{"compound": "PbTi4C3", "space_group": "P63/mmc, no. 194", "method": "DFT (r2SCAN)", "mean atomic volume [Å^3/atom]": 13}
{"compound": "MoZrO5", "space_group": "C2/c, no. 15", "method": "hybrid DFT (HSE06)", "mean atomic volume [Å^3/atom]": 17}
{"compound": "Ti4In3", "space_group": "I4/mmm", "method": "DFT (r2SCAN)", "mean atomic volume [Å^3/atom]": 19}
{"compound": "Ga4Au4K", "space_group": "P42/nmc, no. 137", "method": "r2SCAN+rVV10", "mean atomic volume [Å^3/atom]": 20}
{"compound": "Ba4SbAsO", "space_group": "I4mm", "method": "r2SCAN+rVV10", "mean atomic volume [Å^3/atom]": 35}
{"compound": "BiInTe", "space_group": "Pnma", "method": "hybrid DFT (HSE06)", "mean atomic volume [Å^3/atom]": 36}
{"compound": "B2 CuSc", "space_group": "Pm-3m, no. 221", "expt.": "volume = 17.26 Å³/atom (diffraction)", "method": "DFT (r2SCAN)", "mean atomic volume [Å^3/atom]": 17}
{"compound": "WVTi2", "space_group": "Fm-3m, no. 225", "method": "DFT (r2SCAN)", "mean atomic volume [Å^3/atom]": 16}
{"compound": "AlGeP", "space_group": "P3m1, no. 156", "method": "DFT (r2SCAN)", "mean atomic volume [Å^3/atom]": 21}
{"compound": "Pd3Ti2", "space_group": "Cmcm, no. 63", "expt.": "volume = 15.33 Å³/atom (diffraction)", "method": "DFT-PBEsol", "mean atomic volume [Å^3/atom]": 15}
{"compound": "Y3ZnN", "space_group": "Pnma", "method": "DFT (r2SCAN)", "mean atomic volume [Å^3/atom]": 21}
{"compound": "Y2SiP", "space_group": "Cmcm, no. 63", "method": "r2SCAN+rVV10", "mean atomic volume [Å^3/atom]": 22}
{"compound": "SrAs", "space_group": "P-62m, no. 189", "method": "r2SCAN+rVV10", "mean atomic volume [Å^3/atom]": 31}
{"compound": "Zn15Cu2Zr2", "space_group": "R-3m, no. 166", "method": "DFT (r2SCAN)", "mean atomic volume [Å^3/atom]": 14}
{"compound": "NbYCa2O6", "space_group": "P21/c, no. 14", "method": "r2SCANh", "mean atomic volume [Å^3/atom]": 13}
{"compound": "Al3CuMn2", "space_group": "Cmmm, no. 65", "system": "no spin", "method": "DFT (r2SCAN)", "mean atomic volume [Å^3/atom]": 12}
{"compound": "SrSnP2O8", "space_group": "C2/c, no. 15", "expt.": "volume = 13.23 Å³/atom (293 K, diffraction)", "method": "DFT (r2SCAN)", "mean atomic volume [Å^3/atom]": 13}
{"compound": "Sn4Na3S8", "space_group": "C2/m, no. 12", "method": "r2SCAN+rVV10", "mean atomic volume [Å^3/atom]": 23}
{"compound": "RbBS2", "space_group": "R-3c, no. 167", "expt.": "volume = 26.48 Å³/atom (diffraction)", "method": "DFT (r2SCAN)", "mean atomic volume [Å^3/atom]": 28}
{"compound": "BiAlB2O6", "space_group": "C2, no. 5", "method": "HSEsol", "mean atomic volume [Å^3/atom]": 14}
{"compound": "Zr2Ge", "space_group": "I4/mcm, no. 140", "method": "DFT (r2SCAN)", "mean atomic volume [Å^3/atom]": 20}
{"compound": "Al2BeS4", "space_group": "I-42m, no. 121", "method": "r2SCAN+rVV10", "mean atomic volume [Å^3/atom]": 19}
{"compound": "AlSe", "space_group": "R3m, no. 160", "method": "r2SCAN+D4", "mean atomic volume [Å^3/atom]": 25}
{"compound": "PdSr3P4", "space_group": "Immm, no. 71", "method": "DFT (r2SCAN)", "mean atomic volume [Å^3/atom]": 25}
{"compound": "Y3Ag", "space_group": "Pnma", "method": "DFT (r2SCAN)", "mean atomic volume [Å^3/atom]": 29}